Simulation summary

TiSnZrS₆ [P3̄1c]; r²SCAN+rVV10; average volume per atom 22 Å^3/atom
ZnHg₄Se₂Te₃ [I4̄m2], +1% equibiaxial strain in (001); SOGGA; average volume per atom 31 Å^3/atom
orthorhombic bismuth selenide [Pnma]; r²SCAN; average volume per atom 30 Å^3/atom [observed: volume = 28.11 Å³/atom (diffraction)]
C34H44 [P-1], at 1.5 GPa; rVV10 (remark: doubtful: the cell isn't fully relaxed); average volume per atom 7 Å^3/atom [observed: C34H44 (P-1) at ambient pressure: volume = 8.63 Å³/atom (223 K, diffraction)]
PZT 50/50 (Pb₂ZrTiO₆) [Fm3̄m]; r²SCAN; average volume per atom 13 Å^3/atom
Cd5ZnSTe5 [P3m1]; GGA-PBEsol; average volume per atom 31 Å^3/atom
RuAu₇ [Fm3̄m]; vdW-DF3-opt1; average volume per atom 17 Å^3/atom
carbon ditelluride (CTe₂) [Pbcn], at 1.5 GPa; r²SCAN+D3(BJ); average volume per atom 30 Å^3/atom
Mo₂Ru₃ [P3m1], at 4 GPa; r²SCAN; average volume per atom 14 Å^3/atom
C₆H₆S₆ [P2₁/c], at 4.5 GPa; r²SCAN+D3(BJ); average volume per atom 11 Å^3/atom [observed: C6H6S6 (P21/c) at ambient pressure: volume = 14.51 Å³/atom (293 K, diffraction)]
LuPdAl [Pnma], +3% strain applied along the [001] axis; HISS; average volume per atom 19 Å^3/atom
Cu9In2Ge [P4/mmm]; PET-OMAD-S (machine-learned potential); average volume per atom 13 Å^3/atom